First-principles data

Cu2NiSn in Pmmn, (100) facet, slab thickness = 6.4 Å by DFT (PBEsol) => surface energy 1.26 J/m2
ordered Mg0.5Cd0.5S in P3m1, (11-20) facet, slab thickness = 4.1 Å by DFT (PBEsol) => average nearest-neighbor distance 2.393 Å, distance between the top and bottom atomic planes of the slab 2.475 Å, closest atom–atom distance 2.370 Å
VB2, (11-20)-oriented film, thickness ≈ 8 Å by DFT (PBE) => work function 5.18 eV
ordered In1.5Al0.5NP in Cmm2 by LAK (remark: doubtful) => density of states within about 0.4 eV of the Fermi energy 0.035 states/eV per atom
Li2PbIn in P4/mmm, neutral interstitial B, calculated in a cell of 32 atoms by DFT (PBE) => largest displacement magnitude among host-lattice atoms 0.540 Å
silver subfluoride (Ag2F), (11-20) facet, slab thickness = 5.9 Å by DFT (PBEsol) => calculated VBM–CBM gap 0.00 eV; vs lab value: bulk Ag2F (hexagonal, P-3m1): band gap 0 eV (a metal, no gap)
1T-HfSe2, 2D sheet, 2L by HSE06 hybrid DFT => calculated minimum vertical band gap 2.206 eV; vs lab value: bulk HfSe2 (1T, P-3m1): smallest direct gap 2.02 eV (reflectivity)
cinnabar HgTe, Sb on the Hg site, 1 out of 12 by PBE+D3(BJ) (remark: doubtful: it includes the strain energy of another functional's geometry) => substitutional energy 0.47 eV
Ta2WSi6 in C222, (001) facet, slab thickness = 19.6 Å by r2SCAN meta-GGA (remark: doubtful: it includes the strain energy of another functional's geometry) => surface energy 2.34 J/m2
ordered Sn0.5Si0.5O2 in C2221 by MACE-MPA-0+D3(BJ) (machine-learned potential) => lowest optical phonon frequency at Γ (imaginary shown as negative) 66.69 cm^-1
LaCuOSe in P4/nmm, (100) surface, 4.1 Å film by SevenNet-0 (machine-learned potential) => surface energy 0.52 J/m2
Mg2ZnO3 in P-3m1, Li on the Mg site, biaxially strained by +1.2% in the (0001) plane ({111} in cubic notation), substituted fraction 1/8 by LAK (remark: doubtful: it includes the strain energy of another functional's geometry) => substitutional energy 3.32 eV